Computed values

DFT (r2SCAN) predicts that GePtSe [No. 198] (elements: metals) has a minimum site-exchange energy of two unlike atoms of 4.21 eV.
DFT (r2SCAN) predicts that AgGaSi3H2Br3 [P-1] has a ΔEf of -0.33 eV atom⁻¹.
DFT (r2SCAN) predicts that Na4Se2S [P42/mcm] has a calculated bandgap of 1.48 eV.
DFT (r2SCAN) gives AlCoMgO₄ [No. 74] a mean atomic volume of 9.4 Å^3/atom.
DFT (r2SCAN) predicts that FePt2Be [P4/mmm] has a total magnetic moment per atom of 0.91 μB per atom.
r2SCAN+rVV10 gives MnCr2O5 [Cmcm] a shear modulus of 100 GPa and an elastic modulus (E) of 257 GPa.
hybrid DFT (HSE06) gives AgSbS2 [Pnma] a calculated minimum direct band gap of 2.04 eV. In the lab, AgSbS2 (miargyrite, monoclinic, Cc) shows a band gap of 1.72 eV (powder, diffuse reflectance spectroscopy).
DFT (r2SCAN) gives Lu₅O₁₈PbY₆ [No. 1] a mean atomic volume of 14.6 Å^3/atom.
DFT (r2SCAN) predicts that Mo₅ReSbTe₇ [No. 1] has a mean atomic volume of 26.1 Å^3/atom.
DFT (r2SCAN) gives a (001)-oriented surface of SbSn₂Y₃Zr₂ [No. 139] (remark: on the Y side of (001), next to Y) a r2SCAN dissociative adsorption energy of CH₄ (adjacent fragments) of 0.87 eV.
a fit to the RPA's screening (on r2SCAN's bands) gives CdBe4Te5 [Imm2] an inverse screening length of 1.20 Å⁻¹.
DFT (r2SCAN) gives Pt3Sn [I4/mmm] a shear modulus of 35 GPa and an elastic modulus (E) of 100 GPa.
r2SCAN+rVV10 gives As₂BaBe₂ [No. 139] a mean atomic volume of 19.6 Å^3/atom.
DFT-PBEsol gives the (100) surface of A15 V3Sb [Pm-3n] a surface energy per unit area of 2.33 J/m².
DFT (r2SCAN) predicts that the (010) surface of Mo3GaSi5 [P2] has an Ead of H using r²SCAN of -0.27 eV.
r2SCAN+rVV10 predicts that Cs2Ta(O2)F5 [P1] has a bulk modulus K of 26 GPa.
DFT (r2SCAN) gives C₂Nb₂SnTa [No. 187] (treated as non-magnetic) a mean atomic volume of 14.2 Å^3/atom.
DFT (r2SCAN) predicts that FeSi22O44(PO4) [P1] (remark: the magnetic order is undecided) has a largest atom-resolved magnetic moment of 3.74 μ_B.
DFT (r2SCAN) predicts that Nb₄O₁₀Rb [No. 12] has a calculated density of 3.68 g cm⁻³, an energy relative to competing phases of 73 meV per atom, a cohesive energy (E_coh) of 6.43 eV atom⁻¹ and a DOS at the Fermi level of 0.21 per eV per atom.
r2SCAN+rVV10 gives BiInLa [No. 129] a shear modulus of 16 GPa and an elastic modulus (E) of 44 GPa.
DFT (r2SCAN) gives Hᵢ in AlGaNi₈ [No. 194] a binding energy of a single interstitial H atom of 0.17 eV, a V(host + one H atom) − V(host) of 2.0 Å3, a M_tot(host cell + one H atom) − M_tot(host cell) of -1.1 μ_B and a decrease in total magnetic moment on adding one H atom of 1.10 μ_B.
hybrid DFT (HSE06) predicts that La₃O₇Ta [No. 62] has a calculated bandgap of 5.19 eV. Measurements on La3O7Ta (orthorhombic weberite, Cmcm) find a band gap of 4.6 eV.
DFT (r2SCAN) gives Ba₂PdRh [No. 51] (remark: the magnetic order is undecided) a largest atom-resolved magnetic moment of 0.28 μ_B, a saturation magnetisation μ_0M_s of 0.03 T, an abs(P(EF)) of 20 % and a min(E_non-FM) − EFM of 1 meV per magnetic atom.
DFT (r2SCAN) predicts that LaY10AcN12 [P4mm] has a shear modulus of 91 GPa and an elastic modulus (E) of 219 GPa.